Simulation summary

Q: What does r²SCAN give for NiZr3Te6 (P-1)?
A: The volume is 30.6 Å³/atom.

Task: estimate the r2SCAN+rVV10 result for CeOBr (P63/mmc).
Answer: density 6.09 g/cm³, energy above competing phases 151 meV/atom and cohesive energy 5.92 eV/atom

Q: What does r2SCAN+rVV10 give for FeTc2O8 (C2/m) (remark: the magnetic order is undecided)?
A: The magnetic moment is 0.36 μB/atom.

Q: What does r2SCAN+rVV10 give for Tl3W2Br9 (Cm)?
A: The magnetic moment is 0.00 μB/atom.

Task: estimate the r²SCAN result for LaRhSn (P-62m).
Answer: density 8.66 g/cm³, cohesive energy 5.15 eV/atom and states at Fermi level 0.831 per eV per atom

Q: What does HSE06 give for KCaBiI6 (P312)?
A: The theoretical least direct gap is 3.61 eV.

Task: estimate the HSE06 result for Tl3TaS4 (I-43m).
Answer: theoretical least direct gap 3.27 eV
When Tl3TaS4 (I-43m) is measured, the band gap is 2.7 eV (optical absorption edge).

Q: What does HSE06 give for Ba2GdBiO6 (Fm-3m)?
A: The theoretical least direct gap is 3.87 eV.

Task: estimate the PBE result for UIrS3 (Pnma).
Answer: density 9.55 g/cm³, energy above competing phases 91 meV/atom, cohesive energy 5.45 eV/atom and states at Fermi level 1.29 per eV per atom

Task: estimate the HSE06 result for YBi2O4Br (P4/mmm).
Answer: theoretical least direct gap 2.86 eV

Task: estimate the r2SCAN+U result for BaGdMo2O6 (P-1).
Answer: formation energy -2.72 eV/atom

Q: What does HSE06 give for CsLu2F7 (Cmmm)?
A: The magnetic moment is 0.00 μB/atom.

Task: estimate the r2SCAN+rVV10 result for Sr3Ge2As4 (C2/c).
Answer: density 4.81 g/cm³, energy above competing phases 22 meV/atom and cohesive energy 3.86 eV/atom

Task: estimate the PBE result for La3Tb2Mg3 (Pn-3m).
Answer: volume 31.1 Å³/atom

Task: estimate the r2SCAN+rVV10 result for Rb2CrCl4F2 (I4/mmm).
Answer: density 3.09 g/cm³, energy above competing phases 46 meV/atom and cohesive energy 3.57 eV/atom

Q: What does r²SCAN give for Gd6CoCuIn (Immm)?
A: The largest atomic moment is 7.31 μB, the magnetisation is 2.20 T and the size of the spin polarisation at Fermi level is 17 %.